Na2SrZn2S4 (space group C2/m) by DFT (r2SCAN) → mh* (∥ b) 0.40 m0, hole effective mass along the a axis 4.5 m0, out-of-plane hole effective mass (⊥ ab) 38 m0
hexagonal NpBr3 (space group #176) by r2SCAN+U → magnetic moment 1.00 μB/atom
triclinic C13H12ClN3O3S (space group #2) by r2SCAN+rVV10 → hole effective mass at 17° from [101] 14 m0
rhombohedral AlAgO2 (space group #160) by DFT (r2SCAN) → minimum Al–O interatomic distance 1.90 Å, minimum Ag–O interatomic distance 2.16 Å
Ba2Pt3CuGa4 (space group P-4m2) by DFT (r2SCAN) → unscreened free-carrier plasma energy ħω_p 4.26 eV, lowest principal unscreened plasma frequency 2.84 eV, lowest plasmon excitation energy 11.84 eV, plasmonic quality factor −ε1/ε2 at 633 nm 0.47, opaque-surface solar absorptance α_sol 36 %, visible light transmittance of a 10 nm film 30 %
monoclinic RbAgSe2O8 (space group #12) by DFT (r2SCAN) → E_hull 36 meV per atom, cohesive energy 3.38 eV atom⁻¹, ρ 4.22 g/cc
triclinic C6H5ClN2O2 (space group #2) by r2SCAN+rVV10 → average net Bader charge per C atom 0.18 e, average net Bader charge per H atom 0.26 e, average net Bader charge per O atom -0.54 e, average net Bader charge per N atom -0.51 e, average net Bader charge per Cl atom -0.22 e
β-MoO3 by r2SCAN shifted to the HSE06 gap → n∞ 2.34, high-frequency dielectric constant ε∞ 5.48, refractive index at 589 nm 2.46, birefringence Δn at long wavelengths 0.223, double refraction for 589 nm light 0.282, Abbe number Vd 14; vs observed: MoO3 (Pnma): refractive index = 2.3, electronic permittivity = 5.7
HfCu2Au (space group Pmmn) by DFT (r2SCAN) → absolute value of the nuclear quadrupole coupling constant of copper 8.53 MHz, frequency of the uppermost Cu NQR line 4.39 MHz
SrIrPdGaSn (space group P4/nmm) by DFT (r2SCAN) → EFG Vzz (Sn) -5.87 ×10²¹ V/m², EFG asymmetry (Sn) 0.00
rhombohedral YCa2SbO6 (space group #146) by DFT (r2SCAN) → mean Bader basin volume V_Bader of Ca 12.3 Å^3, mean Bader basin volume V_Bader of Y 12.2 Å^3, mean Bader basin volume V_Bader of Sb 9.0 Å^3, mean Bader basin volume V_Bader of O 14.8 Å^3
monoclinic Sc4CBr4Cl (space group #12) by r2SCAN+rVV10 → EFG Vzz (C) -0.77 ×10²¹ V/m², EFG asymmetry (C) 0.17, EFG Vzz (Cl) -9.21 ×10²¹ V/m², EFG asymmetry (Cl) 0.42, absolute value of the nuclear quadrupole coupling constant of chlorine 18.2 MHz, frequency of the uppermost Cl NQR line 9.37 MHz
monoclinic Bi2NdK3Se6 (space group #12) by r2SCAN+rVV10 (remark: 4f levels left out) → E_hull 0.0 meV per atom, ρ 5.29 g/cc, formation energy E_f calculated with spin–orbit coupling (SOC) -1.252 eV atom⁻¹
tetragonal AmCa4N5 (space group #87) by DFT (r2SCAN) → absolute local spin moment on Am including SOC 2.77 μ_B, absolute local spin moment on N including SOC 0.23 μ_B, net spin moment with SOC 1.93 μB per formula unit
orthorhombic Au6TiSc5 (space group #71) by DFT (r2SCAN) → μ_0M_s 0.12 T, spin polarization P at the Fermi energy 17 %
SrPdZn2Si (space group Imm2) by DFT (r2SCAN) → density of states at the Fermi level 0.42 per eV per atom
MgNiW2O8 (space group P1) by r2SCAN+U → magnetic moment 0.00 μB/atom
ZrSe2 (space group P63/mmc) by r2SCAN+rVV10 → mean Bader basin volume V_Bader of Zr 13.6 Å^3, mean Bader basin volume V_Bader of Se 31.3 Å^3
orthorhombic TaK3O4 (space group #42) by DFT (r2SCAN) → E_hull 37 meV per atom, cohesive energy 5.16 eV atom⁻¹, ρ 4.03 g/cc, formation energy E_f calculated with spin–orbit coupling (SOC) -2.421 eV atom⁻¹
orthorhombic CaNiMoO9P2 (space group #62) by r2SCAN+U → K/μ 1.96, vl 6.02 km s⁻¹, transverse wave speed cT 3.32 km s⁻¹, average sound velocity 3.70 km s⁻¹, Debye temperature TD 476 K, amorphous limit of the lattice thermal conductivity 1.3 W/(m K)
monoclinic GaInAu3Sb (space group #11) by DFT (r2SCAN) → per-atom electron population of the occupied Ga(4s) states 1.4, occupied Ga 4s band center relative to the Fermi level -6.14 eV, per-atom electron population of the occupied Ga(4p) states 2.0, occupied Ga 4p band center relative to the Fermi level -4.34 eV, per-atom electron population of the occupied Sb(5s) states 1.8, occupied Sb 5s band center relative to the Fermi level -9.17 eV
LaPd2Ag (space group Pmmn) by DFT (r2SCAN) → unscreened free-carrier plasma energy ħω_p 4.08 eV, lowest principal unscreened plasma frequency 2.97 eV, lowest plasmon excitation energy 9.71 eV, opaque-surface solar absorptance α_sol 46 %, visible light transmittance of a 10 nm film 34 %, width of the energy range where the principal components of Re ε differ in sign 0.00 eV
monoclinic RbCdS3C3N3 (space group #14) by hybrid DFT (HSE06) → calculated energy gap 4.48 eV
orthorhombic SnCuAsS4 (space group #74) by DFT (r2SCAN) → average net Bader charge per Cu atom 0.61 e, average net Bader charge per Sn atom 1.65 e, average net Bader charge per As atom 0.92 e, average net Bader charge per S atom -0.80 e
monoclinic Pd7Y3As4 (space group #12) by DFT (r2SCAN) → real part of the relative permittivity at 633 nm 4.6, optical dielectric constant (imaginary part, 633 nm) 15
orthorhombic PtCo (space group #51) by DFT (r2SCAN) → ρ 15.8 g/cc; vs observed: PtCo (P4/mmm): density = 15.5 g/cm³ (equiatomic permanent-magnet alloy)
Sr2NdCu2GaO7 (space group Ima2) by DFT (r2SCAN) (remark: 4f levels left out; 4f moments left out) → bandgap pressure coefficient αP 2.2 meV/GPa, calculated dE_g/d ln V -0.28 eV, calculated slope of the minimum direct gap vs. ln(V/V0) -0.70 eV, normalized volume derivative of the magnetic moment, (V/M)(dM/dV) 0.18, bulk modulus 125 GPa
Y5Sc4Rh4 (space group I4/m) by DFT (r2SCAN) → interband ε2 at 0.5 eV 69, interband ε2 at 0.75 eV 44, interband ε2 at 1 eV 32, interband ε2 at 1.25 eV 29, interband ε2 at 1.5 eV 22, interband ε2 at 2 eV 15
V4Cr3Fe (space group P4/mmm) by DFT (r2SCAN) → V/N 12.6 Å³ per atom
clinopyroxene MnGeO3 by hybrid DFT (HSE06) → largest magnitude of the magnetisation integrated over one Mn-centred atomic sphere 4.24 μ_B; vs observed: ordered moment = 4.29 μB (for Mn, 4 K, neutron powder diffraction)
rhombohedral Bi3Ga4As (space group #160) by r2SCAN+rVV10 → opaque-surface solar absorptance α_sol 56 %, visible light transmittance of a 10 nm film 31 %, width of the energy range where the principal components of Re ε differ in sign 0.00 eV, mean imaginary dielectric constant ε₂ due to interband transitions at wavelengths of 800 to 2500 nm 12
monoclinic Sr4Se3S (space group #13) by r2SCAN+rVV10 → V/N 29.6 Å³ per atom